Computed values

When UOsGa5 (space group P4/mmm) (+3% biaxial strain in the (100) plane) is calculated with HSE12, the magnetic moment is 0.00 Bohr magnetons per atom.

We ran optB88-vdW+SOC on LaCoZn3 (space group Pm-3m) (at 15 GPa) (remark: doubtful) and found that its magnetic moment is 0.00 Bohr magnetons per atom.

When MnB2 (space group P6/mmm) is calculated with rVV10+SOC, the magnetic moment is 0.00 Bohr magnetons per atom. As measured, MnB2 (P6/mmm) has a saturation moment per atom of 0.0833 μB (AlB2 type, bulk magnetic measurements).

When Mn₄NiAl₅ (space group P4/mmm) is calculated with PBEsol, the magnetic moment is 0.87 Bohr magnetons per atom. Experimentally, Ni0.2Mn0.8Al (alloy, Pm-3m) has a saturation moment per atom of 0.62 μB (4 K, vibrating sample magnetometry).

When Ba₂VInAl₂S₈ (space group P4̄2m) is calculated with r²SCAN+rVV10, the magnetic moment is 0.14 Bohr magnetons per atom.

When Ag₂CoSnS₄ (space group I4̄) (-0.5% biaxial strain parallel to (001)) is calculated with HSEsol, the magnetic moment is 0.00 Bohr magnetons per atom.

We ran HSE06 on Rh₄Pt₆Ni₂CuAu₃ (space group P1) (remark: doubtful) and found that its magnetic moment is 0.59 Bohr magnetons per atom.

We ran PBEsol on FeCo2Se4 (space group C2/m) and found that its magnetic moment is 0.19 Bohr magnetons per atom.

We ran LDA (VWN) on Pb2FeMoO6 (space group Fm-3m) and found that its magnetic moment is 0.40 Bohr magnetons per atom.

When FeCoPtMn₅ (space group Pmm2) (at the lattice parameters of FeCoPtNi₅) is calculated with PBEsol (remark: doubtful), the magnetic moment is 0.16 Bohr magnetons per atom.

When YUO₄ (space group I4₁/amd) is calculated with HSE06, the magnetic moment is 0.17 Bohr magnetons per atom.

When Li3NpS4 (space group Fmmm) is calculated with mTASK, the magnetic moment is 0.25 Bohr magnetons per atom.